Calculated properties

We ran r²SCAN on In2Ga5P7 in Imm2 and found that its calculated maximum bandgap in the neighbourhood of the Fermi energy is 1.632 eV and its calculated energy gap between occupied and unoccupied states is 1.632 eV. When a sheet of VSnSe4 in C2/m (1 layer) is calculated with r²SCAN+rVV10, the calculated band-gap energy is 0.00 eV. When the (100) surface of MoNb in No. 65 (thickness t = 4.8 Å) is calculated with PBEsol, the mean density of states in a window of roughly ±0.2 eV centred on E_F is 1.405 states/eV per atom. When Mg_Li (site 4 of 5) in Li5PCl2 in No. 10 (1/20 substitution) is calculated with LDA, the total spin magnetic moment of the cell is 0.919 μB and the largest local magnetic moment (spin contribution) is 0.107 μB. We ran r²SCAN on the (100) surface of SnAl3 in No. 139 (thickness t = 8.5 Å) and found that its mean density of states in a window of roughly ±0.2 eV centred on E_F is 0.452 states/eV per atom. When V_N⁰ (site 3 of 3) in TiZrHfN3 in No. 44 (vs. pure elements, 30 atoms/cell) is calculated with PBEsol, the formation energy E_f is 3.31 eV. We ran LDA on the (100) surface of ZrHfO4 in No. 59 (thickness t = 5.3 Å) and found that its valence band maximum below the vacuum level is 4.87 eV. When Sb_Sn in SnGeBr2I2 in No. 10 (1/4 substitution) is calculated with LDA, the calculated maximum bandgap in the neighbourhood of the Fermi energy is 1.423 eV and the calculated energy gap between occupied and unoccupied states is 0.000 eV. When TiGeSi2C2Sn2 in No. 156 is calculated with r²SCAN (remark: doubtful: the cell and its end members may not have kept one structure), the formation energy referenced to the P3m1 phases of GeSiCSn and TiSiCSn is 26.31 meV/atom. When the (110) surface of L10 AgAu in No. 123 (thickness t = 10.3 Å) is calculated with PBE, the E_surf is 0.86 J m-2. When P_As⁰ in GaAlIn2P3As in No. 38 (32-atom host supercell) is calculated with r²SCAN, the average outward relaxation of the first-neighbor shell around the defect is -0.058 Å and the maximum host-atom displacement is 0.059 Å. We ran PBE on Cu_Pd in PdPtSi in No. 216 (1/8 substitution) and found that its lattice constant a is 5.723 Å, its ⟨d_NN⟩ (dopant site, 4-fold coordination) is 2.477 Å and its volume change per atom is -0.399 %. When the (010) surface of Nb2AsP in Imm2 (8.5 Å film) is calculated with r²SCAN+D3(BJ)-ATM, the mean density of states in a window of roughly ±0.2 eV centred on E_F is 0.648 states/eV per atom. When Sb_i⁰ in Sb4Se3Te3 in No. 2 (30-atom host supercell) is calculated with PBE+D3(BJ), the maximum host-atom displacement is 1.214 Å. When NbYO4 in No. 13 is calculated with r²SCAN (remark: doubtful: it includes the strain energy of another functional's geometry), the formation energy per atom is -3.50 eV per atom. We ran r²SCAN on the (101) surface of Bi2O2Te in No. 139 (thickness t = 3.8 Å) and found that its electron affinity (EA) is 3.61 eV. We ran HSE06 on a 2D sheet of BiScSb2Te6 (remark: doubtful) and found that its valence band maximum below the vacuum level is 5.74 eV. When a sheet of α-GeSe in Pnma (4 layers) is calculated with LDA, the valence band maximum below the vacuum level is 4.77 eV. When GeSe (orthorhombic (GeS-type, Pnma)) is measured, the ionisation energy is 5.47 eV (photoemission). We ran rev-vdW-DF2 on the (001) surface of beta-Ga2O3 (thickness t = 16.8 Å) and found that its valence band maximum below the vacuum level is 7.02 eV. We ran LDA on Sn_Al (next to 8 Al, 2 W and 2 Zr) in Al6WZr in No. 12 (+1% equibiaxial strain parallel to (001), a {101} plane of the underlying tetragonal lattice, Sn doping level 8.33%) and found that its mean density of states in a window of roughly ±0.4 eV centred on E_F is 0.283 states/eV per atom. When Fe substituting for Pt in BaPtSi in P213 (1 in 8) is calculated with PBE, the substitutional energy is 2.83 eV. When the (110) surface of CdZnTe2 in I-42d (6.7 Å film) is calculated with HSE06@PBE, the calculated minimum direct band gap is 2.404 eV. We ran PBEsol on the (11-20) surface of Zn2SSe in No. 160 (thickness t = 7.8 Å) and found that its E_surf is 0.43 J m-2. We ran PBEsol on the (110) surface of HgNa2O2 in No. 139 (thickness t = 9.8 Å) and found that its calculated minimum direct band gap is 1.848 eV. When the (11-20) surface of K5Cl3Br2 in No. 166 (thickness t = 9.0 Å) is calculated with PBE+D3, the calculated band-gap energy is 4.13 eV. When Pb_Al in VAlO4 in No. 186 (1/6 substitution) is calculated with HSE06, the calculated maximum bandgap in the neighbourhood of the Fermi energy is 2.735 eV, the calculated energy gap between occupied and unoccupied states is 1.260 eV, the total spin magnetic moment of the cell is 1 μB and the largest local magnetic moment (spin contribution) is 0.232 μB. We ran PBEsol on Be_B in ScBS3 in No. 119 (1/5 substitution) (remark: doubtful) and found that its mean density of states in a window of roughly ±0.4 eV centred on E_F is 0.287 states/eV per atom. When the (001) surface of rocksalt ScSb in No. 225 (thickness t = 14.7 Å) is calculated with RPBE (remark: doubtful: it includes the strain energy of another functional's geometry), the E_surf is 0.40 J m-2. We ran PBE+D3(BJ) on Ta_Ge in GeSSe in No. 156 (1/9 substitution) and found that its substitutional energy is -2.07 eV. We ran PBE0@PBE on a 2D sheet of AlCl3 in No. 12 (1 ML) and found that its valence band maximum below the vacuum level is 9.28 eV. When Te substituting for S (site 2 of 5) in MgCd2Zn2S5 in R3m (1 in 20) is calculated with r²SCAN+D3(BJ), the calculated maximum bandgap in the neighbourhood of the Fermi energy is 1.962 eV and the calculated energy gap between occupied and unoccupied states is 1.962 eV. We ran optB88-vdW on a 2D sheet of SnZrHfS6 and found that its calculated band-gap energy is 1.05 eV.